formula, space group, case, method, remark, result, measured
SnPtSe₄ (tin platinum selenide), -, "2D sheet, under an in-plane biaxial strain of +3%", r2SCAN, -, VBM depth below vacuum 6.0 eV, -
Sc2In3AlN6, Amm2, +1.5% uniaxial strain along [010], PBEsol, -, unit-cell edge length a 4.512 Å; lattice parameter b 4.621 Å; lattice parameter c 13.37 Å; D_calc 6.500 g/cm³; mean nearest-neighbor separation 2.161 Å; smallest first-neighbour distance of indium 2.222 Å, -
niobium iron antimonide half-Heusler, -, +1.5% axial strain in the [001] direction, PBEsol, -, volume 17 Å³ per atom, -
SnSc₂Te₄ (tin scandium telluride), "I-4m2, no. 119", -, PET-OMAD-S (machine-learned potential), -, C44 16.60 GPa; ν (Hill average) 0.255; isotropic aggregate VP 3.819 km s⁻¹; polycrystalline transverse sound velocity 2.191 km s⁻¹; Debye temperature from elastic constants 233.4 K, -
ordered In₀.₂₅Ga₀.₇₅P₀.₅As₀.₅, "Pmm2, no. 25", +1% biaxial (001) strain at constant perpendicular cell length, GLLB-SC, -, harmonic average of the effective mass of holes over crystal directions 0.154 m₀, -
Pb₃Zr₂TiO₉ (lead zirconium titanium oxide), "Amm2, no. 38", (100) in-plane biaxial strain of -3%, r2SCAN, -, volume 13 Å³ per atom, -
Sc2Ge2Te5, P-3m1, +1% uniaxial strain along [11-20], LDA, -, harmonic average of the effective mass of holes over crystal directions 0.800 m₀, -
alpha-LiGaO2, R-3m, +1.2% uniaxial strain along [11-20], PBE0@PBE, -, computed lowest direct band-gap energy E_dir 6.521 eV, "unstrained LiGaO2 (Pna21): band gap 5.6 eV (powder, optical band gap)"
ordered InGa₀.₅Al₀.₅O₃, "Cm, no. 8", (001) in-plane biaxial strain of +2%, HSE06@PBE, -, computed lowest direct band-gap energy E_dir 3.206 eV, -
Ag₅InSnSb (silver indium tin antimonide), "Pmm2, no. 25", (001) in-plane biaxial strain of +3%, PW91, -, volume 21 Å³ per atom, -
ordered Cd₀.₂₅Zn₀.₇₅S₀.₇₅Se₀.₂₅, "Pm, no. 6", +1.5% biaxial (001) strain at constant perpendicular cell length, HSE06@PBE, -, computed VBM–CBM gap 2.6 eV, -
Ge9Si, I-4m2, +1.5% shear strain between [100] and [001], PBE+D3(BJ), without LO-TO splitting, highest phonon wavenumber at q = 0 (without LO–TO splitting) 386 cm⁻¹, -